Computed values

According to SCAN, sursassite Mn2Al3Si3O11(OH)3 has a C33 of 289 GPa, a C44 of 65.3 GPa and a C66 of 93.9 GPa. At the HSEsol level, Ti2AlC MAX phase shows a C33 of 314 GPa, a C44 of 129 GPa and a C66 of 142 GPa. At the BEEF-vdW level, NaVSi2O6 (space group C2/c) shows a C33 of 259 GPa, a C44 of 61.7 GPa and a C66 of 88.4 GPa. At the HSE06 level, hcp Y (space group P63/mmc) shows a C33 of 91.0 GPa, a C44 of 30.3 GPa and a C66 of 28.2 GPa. Experiment gives Y (P63/mmc) a C33 of 76.9 GPa (295 K, measured values compiled by Hearmon), a C44 of 24.31 GPa (hcp, single crystal, 300 K, adiabatic) and a C66 of 24.7 GPa (hcp, 300 K). At the r²SCAN+D4 level, Ca4LaO(BO3)3 (space group Cm) shows a C33 of 162 GPa, a C44 of 33.2 GPa and a C66 of 50.1 GPa. At the HSEsol level, delta-dinickel silicide shows a C33 of 397 GPa, a C44 of 70.7 GPa and a C66 of 100 GPa. At the optB86b-vdW level, CaWO4 (space group I41/a) shows a C33 of 130 GPa, a C44 of 32.3 GPa and a C66 of 38.7 GPa. As measured, it has a C33 of 135.6 GPa (4.2 K, ultrasound velocities), a C44 of 34 GPa (single crystal, 293 K) and a C66 of 44.9 GPa (single crystal, 293 K). At the PBEsol level, NiSO4·H2O (space group C2/c) shows a C33 of 101 GPa, a C44 of 37.4 GPa and a C66 of 30.5 GPa.